lanthanum iron silicide LaFe4Si2 (Pnnm, No. 58) by PBE => enthalpy of formation -0.37 eV atom⁻¹
V2GeO (Cmmm, No. 65) by LDA => calculated energy band gap 0.00 eV
Al2SbBi (Pm, No. 6) by PET-OMat-S (machine-learned potential) => mean atomic volume 31.8 Å³/atom
Ga4N3P (P3m1, No. 156), in the unit cell of Al4N3P by r2SCAN => mean density of states in a window of roughly ±0.2 eV centred on EF 0.042 states/eV per atom
yttrium aluminum sulfide YAlS3 (P63/mmc, No. 194), under 2.5 GPa pressure by LDA => calculated Eg (direct) 0.982 eV
ordered Sn0.5Ge0.5 (P63/mmc, No. 194) by GFN1-xTB (tight binding) => mean atomic volume 21.3 Å³/atom
nickel tin antimonide Ni3Sn2Sb2 (Cm, No. 8) by PBE => mean density of states in a window of roughly ±0.2 eV centred on EF 0.407 states/eV per atom
bismuth iridium niobium sulfide BiIr2NbS8 (Pmn21, No. 31), biaxially strained by -1% in the (001) plane by r²SCAN+D3(BJ) => longest S bond length in the first coordination shell 2.626 Å, strain perpendicular to the (001) plane 0.850 %
intermetallic CdHfBi2 (R-3m, No. 166) by PBE => mean atomic volume 29.3 Å³/atom
mercury indium gallium selenide HgInGaSe4 (Aem2, No. 39), under 0.5 GPa pressure by HSE06@PBE => calculated energy band gap 1.08 eV
SnSi3C4 (Amm2), +1.6% uniaxial strain along [100] by LDA => calculated energy band gap 0.98 eV
AlPN2 (P-6m2, No. 187) by LDA => enthalpy of formation -0.26 eV atom⁻¹
barium copper oxide BaCu2O2 (I41/amd, No. 141), biaxially strained by -3% in the (100) plane by LDA+U => hole effective mass (harmonic mean over directions) 0.720 m_0, strain energy per atom 17.72 meV/atom, average of the two in-plane principal stresses (tension taken as positive) -6.355 GPa
ordered Sn0.5Si0.5O2 (P2, No. 3), biaxially strained by +1.6% in the (010) plane by PBEsol => longest Si bond length in the first coordination shell 1.651 Å, strain perpendicular to the (010) plane -1.658 %
epsilon-molybdenum trioxide by rVV10 => calculated Eg (direct) 2.696 eV; vs experiment: MoO3 (orthorhombic alpha-MoO3, Pnma): smallest direct gap 3.2 eV (nanostructure, diffuse reflectance spectroscopy)
α-quartz silica by MACE-MPA-0+D3(BJ) (machine-learned potential) => enthalpy of formation -3.00 eV atom⁻¹; vs experiment: formation enthalpy -911 kJ/mol (α-quartz, 298 K)